Simulation summary

formula, space group, system, functional, result, expt.
monoclinic ordered MnClBr₀.₅I₀.₅, Cm, 120° spin spiral, DFT-HSE06, largest spin moment on one atom 4.572 μB; energy relative to the parallel start -0.761 meV per Mn atom, -
cubic CuMn₂O₄, Fd3̄m, magnetic configuration: parallel, DFT-HSE06, largest spin moment on one atom 2.492 μB, -
MgV2O4, I41/amd, at 2.5 GPa, BLYP, largest spin moment on one atom 1.550 μB, "MgV2O4 (I41/amd) at ambient pressure: ordered moment 0.7 μB (for V, neutron diffraction)"
monoclinic ordered Hf₀.₅Zr₀.₅Mo₂O₈, C2/m, +1% [100] uniaxial strain, PET-OMAD-S (machine-learned potential), volume 16.6 Å³/atom, -
tetragonal CaInAlSe₄, I4̄, "biaxially strained by +2% in the (100) plane, cell otherwise fixed", DFT-PBEsol, mean electron effective mass 0.26 m_e, -
cubic Cu₇Ag, Fm3̄m, -, EAM (force field), volume 12.7 Å³/atom, -
orthorhombic PtPdHgIn, Pmmm, -, PET-OMAD-S (machine-learned potential), volume 17.1 Å³/atom, -
triclinic C₁₄H₁₂N₂O₄, P1̄, +0.8% (001) biaxial strain, rVV10, "energy relative to the unstrained cell 0.040 meV/atom; mean in-plane stress, positive in tension 0.069 GPa", -